rev-vdW-DF2 run on Ti3Pd5 in P4/mmm, at 20 GPa finished: volume = 14 Å³ per atom
r2SCAN run on WTiNb₂O₈ in Cm, no. 8 finished: volume = 13 Å³ per atom
r2SCAN run on SrW2O6 in C2/m finished: volume = 14 Å³ per atom
PBEsol run on CaH₂F₄ in Fddd, no. 70 finished: volume = 11 Å³ per atom
MS-PBEl run on Ta2WB6 in R-3m, +2% uniaxial strain along [11-20] finished: volume = 9 Å³ per atom
HISS+SOC run on CsRbPtC₂ in P3m1, no. 156 finished: volume = 28 Å³ per atom
r2SCAN run on rhombohedral Bi in R-3m, -2% biaxial strain in the (10-10) plane finished: volume = 36 Å³ per atom [experiment: unstrained Bi (R-3m): volume 34.99 Å³/atom (4 K, diffraction)]
r2SCAN run on rutile WO2 in P42/mnm finished: volume = 11 Å³ per atom [experiment: WO2 (P21/c): volume 11.09 Å³/atom (diffraction)]
PBEsol run on antiperovskite Sr₃SnO, biaxial ε∥ = -2%, (001) plane finished: volume = 26 Å³ per atom
r2SCAN run on Ti₆Tl₂O in Fm-3m, no. 225 finished: volume = 16 Å³ per atom
PBEsol run on In₂Ge₂Te₇ in Fd-3m, no. 227 finished: volume = 31 Å³ per atom
MACE-MPA-0 (machine-learned potential) run on GdFeGe₂ in Cmcm, no. 63 finished: volume = 19 Å³ per atom